Computed values

Calculations on hexagonal intermetallic PdIn (P6₃/mmc, no. 194) with WC (remark: doubtful) yield a mean Fermi speed of 8.704 10⁵ m/s.

With TPSSh, we obtain for monoclinic Ca₂Hf₃O₈ (calcium hafnium oxide) (C2/m, no. 12) a calculated minimum direct band gap of 5.412 eV.

With r²SCAN, we obtain for rhombohedral intermetallic CoAuAg₂ (R3m, no. 160) (at the lattice parameters of PtAuAg₂) an average DOS within approximately ±0.2 eV of the Fermi level of 0.460 states/eV per atom, a mean Fermi speed of 6.235 10⁵ m/s, a spin polarization P close to the Fermi level of -42.42 % and a maximum site-projected spin moment of 2.158 Bohr magnetons.

With HSE, we obtain for La3AsPSe (C2/c) an incompressibility of 74 GPa.

Calculations on trigonal CrGa₂S₄ (chromium gallium sulfide) (P3̄m1, no. 164) (+1.5% biaxial (0001) strain at constant perpendicular cell length) with r²SCAN+rVV10 yield a mean nearest-neighbour distance of 2.307 Å, a min. Cr–1NN distance of 2.495 Å and a maximum distance from Cr to its first-shell neighbors of 2.495 Å.

With r²SCAN, we obtain for cubic intermetallic MgGaBi (F4̄3m, no. 216) a hole effective mass (harmonic mean over directions) of 0.076 m₀.

Calculations on A15 RhNb₃ with LDA (VWN) yield an average DOS within approximately ±0.4 eV of the Fermi level of 0.939 states/eV per atom.

With r²SCAN+D4, we obtain for triclinic Ga₅Al₃C₂O₈ (P1, no. 1) (remark: doubtful) a hole effective mass (harmonic mean over directions) of 6.740 m₀.

Calculations on triclinic MgBi₄O₈ (magnesium bismuth oxide) (P1̄, no. 2) (+2% isotropic strain within the (001) plane) with r²SCAN yield a volume per atom of 15.6 A^3/atom.

Calculations on tetragonal niobium digermanide (NbGe₂) (I4/mmm, no. 139) with BEEF-vdW (remark: without LO-TO splitting) yield an ω_max(Γ) of 211 cm^-1.

Calculations on trigonal SrVZnF₆ (strontium vanadium zinc fluoride) (P312, no. 149) with MACE-MPA-0+D3(BJ) (machine-learned potential) yield a volume per atom of 14.9 A^3/atom.

Calculations on Cd2Hg2SeS2Te (Pm) (+1% uniaxial strain along [010]) with HSE yield a calculated minimum direct band gap of 0.362 eV.

Calculations on tetragonal Hf₂Ti₂O (hafnium titanium oxide) (P4/mmm, no. 123) with PBEsol+U yield an average DOS within approximately ±0.2 eV of the Fermi level of 0.715 states/eV per atom.

Calculations on 1T-CrTe2 (P-3m1) with HSE (remark: doubtful: it includes the strain energy of another functional's geometry) yield a formation energy per atom of -0.36 eV atom⁻¹.

Calculations on orthorhombic InGa₂AlAs₄ (indium gallium aluminum arsenide) (Pmm2, no. 25) (-0.8% isotropic strain within the (001) plane) with r²SCAN+D3(BJ) yield a volume per atom of 23.6 A^3/atom.

Calculations on Zr2TeSe (Imma) with LDA yield a volume per atom of 22.0 A^3/atom.

Calculations on ZrIr2Zn (Fm-3m) (on the lattice of ZrCu2Zn) with SOGGA yield a calculated band gap of 0.00 eV.

Calculations on rock salt magnesium monoxide (uniaxially strained by +1.6% along [110]) with GLLB-SC yield a calculated minimum direct band gap of 8.100 eV. Experiment gives unstrained MgO (rock salt, Fm-3m) a band gap of 7.83 eV.

With N12, we obtain for SrCaAuBi (F-43m) (remark: without LO-TO splitting) an ω_max(Γ) of 149 cm^-1.

Calculations on tetragonal KNaZnTe₂ (potassium sodium zinc telluride) (I4̄m2, no. 119) with r²SCAN+D3(BJ)-ATM yield a volume per atom of 30.7 A^3/atom.

With DD-r²SCANH, we obtain for Zn2SiO4 (I-42d) (at 9 GPa) a calculated band gap of 6.75 eV. In the lab, Zn2SiO4 (willemite, R-3) at ambient pressure shows a band gap of 5.4 eV.

With r²SCAN, we obtain for rhombohedral intermetallic AlPt₂Zn₂Ga₂ (R3̄m, no. 166) a volume per atom of 15.4 A^3/atom.

Calculations on trigonal Hf₃CN₂ (P3̄m1, no. 164) with rSCAN (remark: doubtful: it includes the strain energy of another functional's geometry) yield a formation energy per atom of -1.79 eV atom⁻¹.

Calculations on rhombohedral ScInS₂ (scandium indium sulfide) (R3m, no. 160) (-3.6% isotropic strain within the (0001) plane) with PET-OMAD-S (machine-learned potential) yield a volume per atom of 20.4 A^3/atom.

With GGA-PBEsol, we obtain for orthorhombic Al₂In₂As₃P (Amm2, no. 38) (remark: without LO-TO splitting) an ω_max(Γ) of 386 cm^-1.

With LDA, we obtain for trigonal intermetallic PtNiCuAl₃ (P3m1, no. 156) (uniaxially strained by +2.4% along [11̄00]) an average DOS within approximately ±0.2 eV of the Fermi level of 0.245 states/eV per atom and a uniaxial tensile stress (negative in compression) of 2.998 GPa.

Calculations on rhombohedral Ca₂SSe (R3m, no. 160) with r²SCAN yield a calculated band gap of 2.58 eV.

With GGA-PBEsol, we obtain for monoclinic calcium dioxide (CaO₂) (C2/c, no. 15) a total (electronic + ionic) dielectric constant of 9.7.

With HSEsol, we obtain for monoclinic intermetallic VAu₄ (C2/m, no. 12) a volume per atom of 16.6 A^3/atom.

With GGA-PBEsol, we obtain for hexagonal LaTlO₃ (lanthanum thallium oxide) (P6₃/mmc, no. 194) (remark: doubtful) a hole effective mass (harmonic mean over directions) of 3.443 m₀.

With GGA-PBEsol, we obtain for rhombohedral VAlO₂ (vanadium aluminum oxide) (R3̄m, no. 166) an average DOS within approximately ±0.2 eV of the Fermi level of 0.550 states/eV per atom, a mean Fermi speed of 2.850 10⁵ m/s, a shear modulus (VRH average) of 92.15 GPa, a Hill-averaged Young's modulus of 237.2 GPa, an elastic stiffness constant C11 of 268.7 GPa and an elastic stiffness constant C12 of 102.0 GPa.

Calculations on D019 Ir₃Mo (+1.5% biaxial (0001) strain at constant perpendicular cell length) with r²SCAN yield a calculated band gap of 0.00 eV.